Simulation summary

Q: What does PBEsol give for AgZn2I5 in P1 (remark: without LO-TO splitting)?
A: The maximum zone-center phonon frequency (no LO-TO splitting) is 209 cm⁻¹.

Q: What does PBEsol give for tetragonal ordered In0.8Ga0.2As in I-4, No. 82 (remark: without LO-TO splitting)?
A: The maximum zone-center phonon frequency (no LO-TO splitting) is 240 cm⁻¹.
Experimentally, In0.8Ga0.2As (alloy, F-43m) has a highest zone-centre phonon of 250 cm⁻¹ (far-infrared reflectivity).

Task: estimate the SG4 result for Rb2SeBr4 in I4/mmm (+2% biaxial strain in the (110) plane, other dimensions held) (remark: without LO-TO splitting).
Answer: maximum zone-center phonon frequency (no LO-TO splitting) 182 cm⁻¹

Task: estimate the BEEF-vdW result for VNO5 in P4/nmm (remark: without LO-TO splitting).
Answer: maximum zone-center phonon frequency (no LO-TO splitting) 1073 cm⁻¹

Task: estimate the r2SCAN result for M'-type GdTaO4 (+1.5% shear, axes [010] and [100]) (remark: without LO-TO splitting).
Answer: maximum zone-center phonon frequency (no LO-TO splitting) 808 cm⁻¹

Task: estimate the PBEsol result for orthorhombic Rb3K3OSe2 in Fmm2, No. 42 (at the lattice parameters of Rb3K3OTe2) (remark: without LO-TO splitting).
Answer: maximum zone-center phonon frequency (no LO-TO splitting) 318 cm⁻¹

Q: What does PET-OMAD-S (machine-learned potential) give for orthorhombic Pb7HgTe8 in Pmmm, No. 47 (remark: without LO-TO splitting)?
A: The maximum zone-center phonon frequency (no LO-TO splitting) is 118 cm⁻¹.

Task: estimate the EAM (force field) result for monoclinic Zr4Mo in C2/m, No. 12 (remark: without LO-TO splitting).
Answer: maximum zone-center phonon frequency (no LO-TO splitting) 215 cm⁻¹

Q: What does HSE06+D3 give for montroydite (HgO) (remark: without LO-TO splitting)?
A: The maximum zone-center phonon frequency (no LO-TO splitting) is 620 cm⁻¹.

Q: What does HSE06 give for cubic Ba3InO in Pm-3m, No. 221 (remark: without LO-TO splitting)?
A: The maximum zone-center phonon frequency (no LO-TO splitting) is 150 cm⁻¹.

Task: estimate the r2SCAN result for Ag2TiSe3 in Imm2 (remark: without LO-TO splitting).
Answer: maximum zone-center phonon frequency (no LO-TO splitting) 340 cm⁻¹

Q: What does LDA give for monoclinic Pb2SnI6 in C2/m, No. 12 (remark: without LO-TO splitting)?
A: The maximum zone-center phonon frequency (no LO-TO splitting) is 135 cm⁻¹.

Q: What does LDA give for tetragonal ScZr2MgN in P4/mmm, No. 123 (remark: without LO-TO splitting)?
A: The maximum zone-center phonon frequency (no LO-TO splitting) is 552 cm⁻¹.

Task: estimate the PBEsol result for rhombohedral In3B2As5 in R3m, No. 160 (remark: without LO-TO splitting).
Answer: maximum zone-center phonon frequency (no LO-TO splitting) 635 cm⁻¹

Task: estimate the HSE06 result for tetragonal VRhZn in P4/nmm, No. 129 ((001) biaxial strain, ε = -1%) (remark: without LO-TO splitting).
Answer: maximum zone-center phonon frequency (no LO-TO splitting) 376 cm⁻¹

Task: estimate the r2SCAN result for Na2SICl3Br2 in Fmm2 (remark: without LO-TO splitting).
Answer: maximum zone-center phonon frequency (no LO-TO splitting) 325 cm⁻¹

Task: estimate the r2SCAN result for MgCdSn2Sb4 in I-4 (remark: without LO-TO splitting).
Answer: maximum zone-center phonon frequency (no LO-TO splitting) 256 cm⁻¹

Task: estimate the r2SCAN result for tetragonal IrRhPt10 in I4/mmm, No. 139 (under 1.5 GPa) (remark: without LO-TO splitting).
Answer: maximum zone-center phonon frequency (no LO-TO splitting) 206 cm⁻¹

Task: estimate the r2SCAN result for LiCd2AlSe4 in I-4 (remark: without LO-TO splitting).
Answer: maximum zone-center phonon frequency (no LO-TO splitting) 368 cm⁻¹

Q: What does PET-OMat-S (machine-learned potential) give for monoclinic Ni2CuZn in C2/m, No. 12 (at the lattice parameters of Ir2CuZn) (remark: without LO-TO splitting)?
A: The maximum zone-center phonon frequency (no LO-TO splitting) is 186 cm⁻¹.

Q: What does PET-OMAD-S (machine-learned potential) give for trigonal SrTa2O6 in P-31m, No. 162 (remark: without LO-TO splitting)?
A: The maximum zone-center phonon frequency (no LO-TO splitting) is 737 cm⁻¹.

Task: estimate the PET-OMAD-S (machine-learned potential) result for tetragonal IrPt3 in P4/mmm, No. 123 (remark: without LO-TO splitting).
Answer: maximum zone-center phonon frequency (no LO-TO splitting) 196 cm⁻¹

Task: estimate the PBEsol result for orthorhombic MoS3 in Imma, No. 74 (remark: without LO-TO splitting).
Answer: maximum zone-center phonon frequency (no LO-TO splitting) 465 cm⁻¹

Q: What does PBEsol give for tetragonal MgSrZn2O4 in I-42m, No. 121 (remark: without LO-TO splitting)?
A: The maximum zone-center phonon frequency (no LO-TO splitting) is 541 cm⁻¹.